{"formula": "InGa₄N₅", "sg": "R3m, rhombohedral", "case": "+1.5% biaxial strain in the (0001) plane", "xc": "GFN1-xTB (tight binding)", "volume [Å³/atom]": 14}
{"formula": "InGaAs₂", "sg": "R3m, rhombohedral", "case": "on the lattice of InGaP2", "xc": "MACE-MPA-0 (machine-learned potential)", "lowest optical phonon at the zone centre (negative if imaginary) [cm⁻¹]": 39.31}
{"formula": "CdHgSSe", "sg": "R3m", "case": "-1.5% uniaxial strain along [0001]", "xc": "GGA-PBEsol", "lattice constant a [Å]": 4.258, "lattice constant c [Å]": 20.41, "density [g/cm³]": 6.593, "mean distance to the nearest neighbour [Å]": 2.555, "shortest distance from Se to its first shell of neighbours [Å]": 2.614, "longest distance from Se to its first shell of neighbours [Å]": 2.652}
{"formula": "1T-SnSe₂", "case": "-0.5% biaxial strain in the (0001) plane", "xc": "MACE-MPA-0+D3(BJ) (machine-learned potential)", "remark": "without LO-TO splitting", "highest zone-center phonon [cm-1]": 215}
{"formula": "Li₈SiGeO₈", "sg": "Amm2, orthorhombic", "case": "+1% uniaxial strain along [010]", "xc": "PBE+D3", "hole mass (harmonic mean over directions) [m_e]": 2.748}
{"formula": "HfV4C3", "sg": "P63/mmc", "xc": "PET-MAD-S 1.6 (machine-learned potential)", "remark": "without LO-TO splitting", "highest zone-center phonon [cm-1]": 698}
{"formula": "Ru₂IrNi", "sg": "P3m1, trigonal", "xc": "WC", "density of states within about 0.2 eV of the Fermi level [states/eV per atom]": 1.001}
{"formula": "MgZnF₄", "sg": "Cmmm, orthorhombic", "xc": "r²SCAN", "remark": "doubtful: it includes the strain energy of another functional's geometry", "formation energy [eV/atom]": -3.2}
{"formula": "orthorhombic PbF₂", "case": "+1.2% biaxial strain in the (001) plane", "xc": "GGA-PBEsol", "remark": "without LO-TO splitting", "highest zone-center phonon [cm-1]": 347, "experiment": "unstrained PbF2 (Fm-3m): highest zone-centre phonon 257 cm⁻¹ (300 K, Raman scattering)"}
{"formula": "Na₃BiSe₄", "sg": "I-43m, cubic", "xc": "LDA", "computed band gap [eV]": 0.0}
{"formula": "Pd₂Co₆GeSi₇", "sg": "Pm, monoclinic", "xc": "PET-OMat-S (machine-learned potential)", "bulk modulus [GPa]": 172}
{"formula": "BaSb₂", "sg": "P2₁/m, monoclinic", "case": "+2.4% uniaxial strain along [001]", "xc": "GGA-PBEsol", "energy relative to the unstrained cell [meV/atom]": 1.329, "uniaxial stress, positive in tension [GPa]": 0.492}